crystal, space group, case, method, remark, result, experimental value
rock-salt BaO, "Fm-3m, No. 225", -, revPBE, -, highest phonon at Γ with LO-TO splitting 376 cm⁻¹; LO phonon at Γ 376 cm⁻¹, zone-centre LO phonon = 425 cm⁻¹ (cubic)
NaH3Se2O6, P21/c, -, r2SCAN+rVV10, -, formation energy -1.11 eV/atom, "formation enthalpy = -1316.6 kJ/mol (single crystal, 298.15 K, solution/reaction calorimetry)"
W, Im-3m, -, optB86b-vdW, -, volume 15.9 Å³/atom, "volume = 15.85 Å³/atom (298 K, diffraction)"
tetragonal CaWO4, -, -, r2SCAN, the highest of several in any direction, LO phonon at Γ 903 cm⁻¹, -
wurtzite InN, "P63mc, No. 186", -, PBEsol, -, volume 15.5 Å³/atom, volume = 15.39 Å³/atom (diffraction)
PrAs, "Fm-3m, No. 225", -, SCAN, -, formation energy -1.71 eV/atom, formation enthalpy = -73.4 kcal/mol (NaCl structure)
Hf2SnC MAX phase, -, -, r2SCAN+D4, -, volume 17.2 Å³/atom, -
pyrochlore La2Hf2O7, Fd-3m, -, B3LYP, the highest polar mode's, TO phonon at Γ 487 cm⁻¹, -
CrB-type NbB, -, -, PBE, -, lattice constant a 3.306 Å; lattice constant b 8.758 Å; lattice constant c 3.170 Å, "a = 3.297, b = 8.722, c = 3.165 Å (on the paper's own axes)"
Ba3ThSe7, "Imm2, No. 44", geometry from r2SCAN plus rVV10 nonlocal correlation, CAM-B3LYP, -, calculated band gap 4.53 eV, -
BN, "F-43m, No. 216", -, PBE0, -, bulk modulus 404 GPa, "bulk modulus = 381 GPa (zincblende, single crystal, Brillouin scattering)"
ScAlO3 perovskite, -, -, MS2, -, elastic constant C33 405 GPa; elastic constant C44 125 GPa; elastic constant C66 166 GPa, -
kamiokite (Fe2Mo3O8), -, -, PBE0, in its own antiferromagnetic order, net magnetic moment 0.00 μB/atom, -
B2 ZrCo, Pm-3m, -, r2SCAN+D4, -, volume 16.4 Å³/atom, volume = 16.09 Å³/atom (diffraction)
zinc-blende GaAs, "F-43m, No. 216", -, r2SCANh, -, isotropic shear modulus 49.7 GPa; isotropic Young's modulus 122 GPa; isotropic Poisson's ratio 0.229; elastic constant C11 122 GPa; elastic constant C12 52.0 GPa; elastic constant C13 52.0 GPa, "shear modulus = 46.6 GPa, Young's modulus = 119 GPa (single crystal), Poisson's ratio = 0.23, C11 = 119 GPa (cubic, 298 K), C12 = 53.2 GPa (zincblende, single crystal, pure)"
TlAsS2, "P21/c, No. 14", geometry from r2SCAN plus rVV10 nonlocal correlation, B3LYP, it relaxed far from the starting structure, calculated least direct gap 2.84 eV, band gap = 1.8 eV (lorandite)
Ba4Au3Ge20, Pm-3n, -, PBE+D3, -, volume 23.5 Å³/atom, volume = 23.32 Å³/atom (diffraction)
rock-salt NiO, -, -, PBE+U, -, volume 9.6 Å³/atom, volume = 9.11 Å³/atom (diffraction)
ScNi2, Fd-3m, -, vdW-DF2, -, spin moment of Sc 0.00 μB; spin moment of Ni 0.00 μB, -
MnPSe3, R-3, -, BEEF-vdW, in its own antiferromagnetic order, net magnetic moment 0.00 μB/atom, -
BaSO4, "Pnma, No. 62", -, vdW-DF2, -, formation energy -2.31 eV/atom, formation enthalpy = -1473.2 kJ/mol (298 K)
IrS2, "Pnma, No. 62", -, optB86b-vdW, -, volume 16.9 Å³/atom, volume = 16.54 Å³/atom (diffraction)
ZnWO4, "P2/c, No. 13", -, r2SCANh, -, elastic constant C33 309 GPa; elastic constant C44 68.8 GPa; elastic constant C66 26.2 GPa, -
InSb2Se4Br, "C2/m, No. 12", -, B3LYP, it relaxed far from the starting structure, calculated band gap 2.11 eV, band gap = 1.35 eV (UV-vis diffuse reflectance)